First-principles data

FeB-type hafnium monosilicide
functional: PBEsol
lattice constant a: 6.840 Å
lattice constant b: 3.766 Å
lattice constant c: 5.210 Å
density: 10.22 g/cm³
mean distance to the nearest neighbour: 2.573 Å
shortest distance between two atoms: 2.456 Å
experiment: a = 6.889, b = 3.772, c = 5.223 Å (diffraction, on the paper's own axes), density = 10.27 g/cm³ (FeB type)

AlGa3P4 (P-42m), C substituting for P, under +2.4% of biaxial strain in the (001) plane, 1 in 16
functional: PBEsol
lattice constant a: 5.576 Å
lattice constant c: 5.204 Å
mean distance from the doped site to its 4 nearest neighbours: 2.028 Å
change in volume per atom: -2.275 %

SnGe4STe4 (Cm, #8)
functional: r2SCAN+rVV10
lattice constant a: 7.193 Å
lattice constant b: 4.159 Å
lattice constant c: 18.04 Å

InAl2As3 (I-4m2)
functional: LDA
lattice constant a: 4.084 Å
lattice constant c: 17.28 Å
density: 4.534 g/cm³
mean distance to the nearest neighbour: 2.475 Å
shortest distance between two atoms: 2.450 Å

full-Heusler MnNi2Sn
functional: PBEsol
lattice constant a: 5.961 Å
density: 9.128 g/cm³
mean distance to the nearest neighbour: 2.581 Å
shortest distance between two atoms: 2.581 Å
experiment: a = 6.048 Å (L2_1 (Heusler))

HfTaSSe3 (Cm, #8), substitutional Sb impurity at the S site, 16.7% Sb
functional: PBE+D3(BJ)
lattice constant a: 13.59 Å
lattice constant b: 3.545 Å
lattice constant c: 6.148 Å
mean distance from the doped site to its 3 nearest neighbours: 2.827 Å
change in volume per atom: 1.052 %

In2PSb (Cm)
functional: PBE
lattice constant a: 14.72 Å
lattice constant b: 4.446 Å
lattice constant c: 7.726 Å
density: 5.101 g/cm³
mean distance to the nearest neighbour: 2.657 Å
β of the conventional cell: 100.1 °

Ge4Si3 (Cm)
functional: PBEsol
lattice constant a: 6.811 Å
lattice constant b: 3.933 Å
lattice constant c: 22.55 Å